Simulation summary

r2SCAN gives SrGeTeS6 in P-31c, #163 a ρ of 3.552 g cm⁻³, a mean NN distance of 2.464 Å, a unit-cell parameter a of 6.274 Å and a unit-cell edge length c of 13.17 Å.
PBEsol predicts that wurtzite ZnTe has a ρ of 5.766 g cm⁻³, a mean NN distance of 2.622 Å, a unit-cell parameter a of 4.272 Å, a unit-cell edge length c of 7.032 Å and a Zn-site bond length averaged over the 4 nearest neighbours of 2.623 Å. Experiment gives it a = 4.31, c = 7.09 Å (hexagonal high-temperature form, high-temperature form, above 430 C). Experiment gives ZnTe (F-43m) a density of 5.636 g/cm³ (300 K).
PBE predicts that LaTaO4 in Cmmm, #65 has a ρ of 7.062 g cm⁻³, a mean NN distance of 2.066 Å, a unit-cell parameter a of 7.282 Å, a lattice parameter b of 7.507 Å, a unit-cell edge length c of 3.302 Å and a La-site bond length averaged over the 6 nearest neighbours of 2.399 Å.
PBE gives NbAs2 in Pa-3, #205 a ρ of 6.230 g cm⁻³, a mean NN distance of 2.600 Å, a unit-cell parameter a of 6.373 Å and a minimum nearest-neighbour distance for Nb of 2.660 Å. In experiments on NbAs2 (monoclinic, C2/m), the density is 7.41 g/cm³.
PBEsol gives TiO2-II a ρ of 4.360 g cm⁻³, a mean NN distance of 1.867 Å, a unit-cell parameter a of 4.538 Å, a lattice parameter b of 5.495 Å, a unit-cell edge length c of 4.879 Å and a Ti-site bond length averaged over the 6 nearest neighbours of 1.966 Å. Experiment gives it a density of 4.329 g/cm³ (TiO2 II (α-PbO2 type)) and a = 4.531, b = 5.501, c = 4.906 Å (powder, on the paper's own axes).
PBEsol predicts that ZrGe3O8 in Cmmm, #65 has a ρ of 5.888 g cm⁻³, a mean NN distance of 1.917 Å, a unit-cell parameter a of 6.349 Å, a lattice parameter b of 6.491 Å, a unit-cell edge length c of 5.983 Å and a Ge-site bond length averaged over the 6 nearest neighbours of 1.919 Å.
PBEsol gives NiGe in P6_3/mmc, #194 a ρ of 8.009 g cm⁻³, a mean NN distance of 2.406 Å, a unit-cell parameter a of 3.595 Å, a unit-cell edge length c of 4.867 Å and a minimum nearest-neighbour distance for Ni of 2.406 Å.
r2SCAN gives YAl2GaO6 in R3, #146 a ρ of 5.109 g cm⁻³, a mean NN distance of 1.925 Å, a unit-cell parameter a of 5.056 Å, a unit-cell edge length c of 13.59 Å and an Y-site bond length averaged over the 6 nearest neighbours of 2.286 Å.
PBEsol gives W2CrTeO12 in Imm2, #44 a ρ of 5.764 g cm⁻³, a mean NN distance of 1.813 Å, a unit-cell parameter a of 7.444 Å, a lattice parameter b of 7.470 Å, a unit-cell edge length c of 7.661 Å and a Te-site bond length averaged over the 5 nearest neighbours of 1.903 Å.
PBE gives ordered GaP0.5As0.5 in P-4m2, #115 a ρ of 4.582 g cm⁻³, a mean NN distance of 2.427 Å, a unit-cell parameter a of 3.979 Å, a unit-cell edge length c of 11.23 Å and a Ga-site bond length averaged over the 4 nearest neighbours of 2.435 Å.
PBE+D3(BJ) gives Sb8Te9 in R-3m, #166 a ρ of 6.616 g cm⁻³, a mean NN distance of 3.020 Å, a unit-cell parameter a of 4.286 Å, a unit-cell edge length c of 100.5 Å and a d_avg (Sb site to first-shell neighbours) of 3.056 Å. In the lab, it shows a = 4.274, c = 102.69 Å (293 K, diffraction).
PBEsol gives spinel LiTi2O4 (+1.5% biaxial strain parallel to (001)) a ρ of 3.737 g cm⁻³, a mean NN distance of 1.991 Å, a shortest bond length from Li to its first coordination sphere of 2.005 Å, a d_max from Li to its first coordination shell of 2.005 Å and a strain component in the direction normal to (001) of -1.519 %.